First-principles data

Formula; Symmetry; Method; Cell volume per atom [Å³/atom]; measured
trigonal Mg2SrAs2; P-3m1; r2SCAN; 25; -
orthorhombic Ni5CuHf2; Pmm2; PBEsol; 13; -
orthorhombic Rh5Cr3; Amm2; SevenNet-l3i5 (machine-learned potential); 13; -
tetragonal AgThAsO; P4/nmm; MACE-MPA-0 (machine-learned potential); 18; -
Hf8Ti4Os3Ru; I4/mmm; BEEF-vdW; 19; -
tetragonal SnCa4Te5; I4/mmm; PET-OMat-S (machine-learned potential); 33; -
β-cobalt(II) pyroarsenate; C2/m; r2SCAN; 12; Co2As2O7 (P-1): volume = 11.81 Å³/atom (295 K, diffraction)
monoclinic BiCdRbBr2Cl4; C2; r2SCAN; 35; -
monoclinic ordered Bi2S0.5Te2Se0.5; Cm; HSE06+D3; 32; -
monoclinic PdCaBaO3; C2/c; r2SCAN; 16; -
orthorhombic CdNaRbTe2; Cccm; vdW-DF-cx; 35; -
orthorhombic Ga8Au4ReMn3; Fmm2; PBEsol; 15; -